r2SCAN gives AgPtRhO₄ [P2/m, monoclinic] an average volume per atom of 13.4 Å³/atom.
r2SCAN gives LiTi₂CO₂ [P3̄m1, trigonal] an average volume per atom of 9.4 Å³/atom.
r2SCAN gives Na₂Ba₃Zr(PO₄)₄ [P3̄, trigonal] an average volume per atom of 15.3 Å³/atom.
r2SCAN gives TiNbC₂ [I4₁/amd, tetragonal] an average volume per atom of 10.7 Å³/atom.
r2SCAN gives chalcopyrite CuInSe₂ [I4̄2d, tetragonal] an average volume per atom of 24.6 Å³/atom. In the lab, it shows a volume of 24.24 Å³/atom (diffraction).
r2SCAN gives rhombohedral BaTiO₃ [R3m, rhombohedral] an average volume per atom of 13.0 Å³/atom. Experiment gives it a volume of 12.83 Å³/atom (diffraction).
HSE06 predicts that GdAu₃O₆ [P31m, trigonal] has an average volume per atom of 13.4 Å³/atom.
r2SCAN gives DyGa₂Sn₁₄ [F4̄3m, cubic] an average volume per atom of 33.2 Å³/atom.
r2SCAN gives KHf2Pt2BiSb2 [P3m1] an average volume per atom of 26.7 Å³/atom.
r2SCAN gives Pb3Sb4O9 [R3] an average volume per atom of 19.0 Å³/atom.
rev-vdW-DF2 gives HfSe₅ [Cmcm, orthorhombic] an average volume per atom of 25.9 Å³/atom.
r2SCAN+rVV10 predicts that CsAu [Fm3̄m, cubic] has an average volume per atom of 45.4 Å³/atom. Experimentally, CsAu (Pm-3m) has a volume of 38.71 Å³/atom (diffraction).
r2SCAN+rVV10 gives wurtzite InP [P63mc] an average volume per atom of 25.5 Å³/atom. As measured, InP (F-43m) has a volume of 25.03 Å³/atom (diffraction).
HSE06 gives brookite TiO₂ [Pbca, orthorhombic] an average volume per atom of 10.6 Å³/atom. Experiment gives it a volume of 10.72 Å³/atom (diffraction).
r2SCAN+rVV10 gives Pd2Se3 [Pmmn] an average volume per atom of 23.7 Å³/atom.
r2SCAN+U gives CuMgTiO₄ [Imma, orthorhombic] an average volume per atom of 10.9 Å³/atom.
r2SCAN predicts that scheelite-type YAsO₄ has an average volume per atom of 11.7 Å³/atom. In the lab, YAsO4 (I41/amd) shows a volume of 12.40 Å³/atom (diffraction).
r2SCAN gives CsBa₅Ru₂H₁₂OF [P4/m, tetragonal] an average volume per atom of 15.1 Å³/atom.
HSE06 gives IrPTe [P2₁3, cubic] an average volume per atom of 18.2 Å³/atom.
PBEsol gives Sc₂HfAu₆ [I4/mmm, tetragonal] an average volume per atom of 17.9 Å³/atom.
r2SCAN gives Sr₂Sn₂V₄WMoO₂₂ [P1, triclinic] an average volume per atom of 14.6 Å³/atom.
r2SCAN gives Mg₃WON₃ [Pm3̄m, cubic] an average volume per atom of 9.5 Å³/atom.
PBEsol predicts that Mo₆B₅ [Amm2, orthorhombic] has an average volume per atom of 10.8 Å³/atom.
r2SCAN gives Ce3N4 [I-43d] (no spin) an average volume per atom of 14.6 Å³/atom.
r2SCAN predicts that ZnSb₂ [I4₁/amd, tetragonal] has an average volume per atom of 30.4 Å³/atom.
r2SCAN predicts that ScBe₂C₂ [P3̄m1, trigonal] has an average volume per atom of 9.1 Å³/atom.
r2SCAN gives TaNb₅AlSn [Pmm2, orthorhombic] an average volume per atom of 18.0 Å³/atom.
r2SCAN predicts that La₃PdGa₃Si₂ [P6̄2m, hexagonal] has an average volume per atom of 23.0 Å³/atom.
r2SCAN gives LiPd2P [Fm-3m] an average volume per atom of 13.0 Å³/atom.
r2SCAN gives AlCr₂Nb₃O₁₂ [P2/c, monoclinic] an average volume per atom of 10.4 Å³/atom.
r2SCAN predicts that Ga₁₁Ti₂V₁₁O₄₈ [P1, triclinic] has an average volume per atom of 9.8 Å³/atom.
r2SCAN predicts that NaNb2CO2 [P63/mmc] has an average volume per atom of 11.5 Å³/atom.